Computed values

Task: estimate the vdW-DF-cx result for laitakarite (Bi4Se3).
Answer: formation energy -0.27 eV per atom

Task: estimate the r²SCAN+rVV10 result for LiSiBO4 (#82).
Answer: formation energy -2.81 eV per atom

Task: estimate the HSE06 hybrid DFT result for Hg2AlPSe2 (Cc).
Answer: formation energy -0.48 eV per atom

Q: What does r²SCAN+rVV10 give for Rb2Ti2O5 (rubidium dititanate) (#12)?
A: The formation energy is -2.95 eV per atom.

Q: What does r2SCAN meta-GGA give for AlSiP4 (#14)?
A: The formation energy is -0.22 eV per atom.

Task: estimate the r2SCAN meta-GGA result for PdBi2 (I4/mmm).
Answer: formation energy -0.15 eV per atom

Q: What does r2SCAN meta-GGA give for B8S15 (#8)?
A: The formation energy is -0.45 eV per atom.

Task: estimate the r2SCAN meta-GGA result for Hg2O (mercury(I) oxide) (#15).
Answer: formation energy -0.24 eV per atom

Task: estimate the HSE06 hybrid DFT result for AlGeP (#44).
Answer: formation energy -0.37 eV per atom

Q: What does HSE06+D3 give for NiHfS2Br2 (#166)?
A: The formation energy is -1.35 eV per atom.

Task: estimate the r2SCAN meta-GGA result for the technetium copper silicide Tc7CuSi13 (#9).
Answer: formation energy -0.43 eV per atom

Task: estimate the r2SCAN meta-GGA result for K2NaBF6 (#225).
Answer: formation energy -2.85 eV per atom

Q: What does r2SCAN meta-GGA give for the barium zirconium niobium oxide Ba2ZrNb4O9 (#123)?
A: The formation energy is -2.96 eV per atom.

Task: estimate the r2SCAN meta-GGA result for CsAsO2 (cesium metaarsenite) (#7).
Answer: formation energy -1.61 eV per atom

Task: estimate the r2SCAN meta-GGA result for CuAl3As2Se2 (#115).
Answer: formation energy -0.68 eV per atom

Task: estimate the r²SCAN+rVV10 result for RaGe2Br6 (#155).
Answer: formation energy -1.13 eV per atom

Task: estimate the r2SCAN meta-GGA result for the iridium antimonide IrSb2 (#14).
Answer: formation energy -0.41 eV per atom

Task: estimate the r2SCAN meta-GGA result for Th2Be2I (P63/mmc).
Answer: formation energy -0.41 eV per atom

Task: estimate the r²SCAN+rVV10 result for AuScSe2 (R-3m).
Answer: formation energy -1.15 eV per atom

Task: estimate the DFT (PBEsol) result for Th2Sb3Se (#99).
Answer: formation energy -1.05 eV per atom

Experiment gives CaTaN2 (R-3m) a formation enthalpy of -643.7 kJ/mol (powder, high-temperature oxide melt drop solution calorimetry).
Task: estimate the r2SCAN meta-GGA result for the calcium tantalum nitride CaTaN2 (#166).
Answer: formation energy -1.42 eV per atom

Task: estimate the r2SCAN meta-GGA result for the Lu-Pt compound Lu2Pt (#62).
Answer: formation energy -1.05 eV per atom

Q: What does DFT (PBE) give for Hf4Mo3Pt (Im-3m)?
A: The formation energy is -0.30 eV per atom.

Q: What does r2SCAN meta-GGA give for the Sc-Mg-Rh-Tl compound ScMgRh4Tl2 (#123)?
A: The formation energy is -0.48 eV per atom.

Q: What does rev-vdW-DF2 give for the magnesium indium telluride Mg2In2Te5 (#164)?
A: The formation energy is -0.53 eV per atom.

Task: estimate the DFT (PBEsol) result for the Sc-Rh-In compound Sc2Rh3In (#164).
Answer: formation energy -0.89 eV per atom

Measurements on Mg3P2 (cubic, Ia-3) find a formation enthalpy of -466 kJ/mol.
Q: What does r2SCAN meta-GGA give for Mg3P2 (magnesium phosphide) (#164)?
A: The formation energy is -0.79 eV per atom.

Q: What does r2SCAN meta-GGA give for RbSb2F7 (#11)?
A: The formation energy is -2.63 eV per atom.

Q: What does r²SCAN+rVV10 give for KNa2BP2 (P42/mnm)?
A: The formation energy is -0.45 eV per atom.

Task: estimate the r²SCAN+rVV10 result for the yttrium carbide Y5C3 (#166).
Answer: formation energy -0.43 eV per atom

Task: estimate the r²SCAN+rVV10 result for NbOBrF (#44).
Answer: formation energy -2.42 eV per atom

Task: estimate the r2SCAN meta-GGA result for the cadmium tin sulfide Cd2SnS4 (#121).
Answer: formation energy -0.64 eV per atom